Calculated properties

MgSc5Ni4 (P4/mmm), (101) surface, 12.4 Å film
functional: r2SCAN
computed energy band gap: 0.00 eV

scandium niobium boride Sc2NbB6 (P6/mmm, No. 191), neutral Nb on the Sc site (Nb(Sc)), calculated in a cell of 27 atoms
functional: MN15-L
density of states within about 0.4 eV of the Fermi energy: 0.109 states/eV per atom

ordered Hf2Sn0.5Ge0.5 (P4/mcc, No. 124), Al substituting for Ge (Al(Ge)), Al doping level: 12.5%
functional: optB88-vdW
density of states within about 0.4 eV of the Fermi energy: 0.489 states/eV per atom

Sc-Au-Ga compound Sc6Au5Ga (Cmmm, No. 65), (010) slab, d_slab = 21.4 Å
functional: HISS
computed energy band gap: 0.00 eV

strontium platinum aluminum germanide Sr2Pt3Al4Ge (P-4m2, No. 115), Ga substituting for Ge (Ga(Ge)), 1 out of 4
functional: r2SCAN+SOC
density of states within about 0.4 eV of the Fermi energy: 0.449 states/eV per atom

A15 V3Au (Pm-3n), Zn substituting for Au, 1 in 8
functional: PBEsol
substitutional energy: 0.11 eV

strontium palladium arsenide Sr2Pd4As3 (I-4m2, No. 119), (100) slab, d_slab = 6.4 Å
functional: PBEsol
computed energy band gap: 0.00 eV

Nb3Mo2CrN6 (C2/m)
functional: HSE06
remark: not the ground state; doubtful
ΔHf: -0.62 eV per atom

NbW2AlN4 (P3m1), (11-20) surface, 4.5 Å film
functional: PBEsol
IP: 3.64 eV

orthorhombic potassium cyanide (Pmmn, No. 59), O substituting for N (O(N)), 1 out of 8
functional: vdW-DF-cx
net spin magnetisation per cell: 1 μB
maximum local spin moment: 0.276 μB

palladium telluride Pd20Te7 (R-3, No. 148), Ag substituting for Pd (Ag(Pd)) (site 3 of 4), 1 out of 20
functional: r2SCAN
density of states within about 0.4 eV of the Fermi energy: 0.427 states/eV per atom

Ta-Fe-Pd compound TaFePd14 (P4/mmm, No. 123), In substituting for Pd (In(Pd)) (site 4 of 5), 1 out of 28
functional: r2SCAN
lattice parameter a: 5.618 Å
c-axis length: 7.642 Å
average bond length at the dopant site (12 nearest neighbors): 2.778 Å
volumetric strain based on volume per atom: 1.157 %

N5O2Zr5 (C2/m, No. 12), neutral N-site vacancy (V(N)) (4-fold site), calculated in a cell of 36 atoms
functional: HSEsol
density of states within about 0.4 eV of the Fermi energy: 0.118 states/eV per atom

ordered Cd0.2Hg0.8S0.4Se0.6 (Imm2, No. 44), (100) slab, d_slab = 6.4 Å
functional: BEEF-vdW
CBM depth below vacuum: 4.85 eV

In4N2PSb (Amm2, No. 38), Te substituting for Sb (Te(Sb)), 1 out of 4
functional: r2SCAN-L
remark: doubtful: it includes the strain energy of another functional's geometry
substitutional energy: -0.61 eV

Ta-Pd-Au compound Ta2Pd4Au3 (C2/m, No. 12), (001) slab, d_slab = 16.3 Å
functional: HSEsol
electron work function: 4.91 eV

Ca-Rh-Pd compound Ca4RhPd3 (P4/mmm, No. 123), neutral Pd-site vacancy (V(Pd)) (site 2 of 3), calculated in a cell of 32 atoms
functional: r2SCAN
density of states within about 0.4 eV of the Fermi energy: 0.372 states/eV per atom

rubidium potassium gold antimonide RbKAuSb (Ama2, No. 40), neutral H at an interstitial site (H(i)), calculated in a cell of 32 atoms
functional: LDA
remark: doubtful
net spin magnetisation per cell: 0.269 μB
maximum local spin moment: 0.021 μB

Ga5PAs3Sb (R3m), (11-20) surface, 6.1 Å film
functional: PET-OMat-S (machine-learned potential)
surface energy: 0.54 J/m²

Ta-W-Mo compound TaW2Mo2 (R-3m, No. 166), (0001) slab, d_slab = 13.7 Å
functional: PBEsol
density of states within about 0.2 eV of the Fermi energy: 0.758 states/eV per atom

scandium nickel phosphide ScNi6P4 (P-6m2, No. 187), neutral Ni-site vacancy (V(Ni)) (11-fold site), 33-atom supercell, referenced to the pure elements
functional: r2SCAN
formation energy: 1.09 eV

Pt-In compound PtIn4 (P4/nbm, No. 125), (101) slab, d_slab = 4.3 Å
functional: WC
remark: doubtful: it includes the strain energy of another functional's geometry
surface energy: 0.74 J/m²

La3GaSi (P21/m), (100) surface, 13.7 Å film
functional: PBEsol
surface energy: 1.10 J/m²

monocalcium silicate (Cmcm, No. 63)
functional: PBEsol
V/N: 9.3 Å³/atom
observed: CaSiO3 (P-1): volume = 13.36 Å³/atom (diffraction)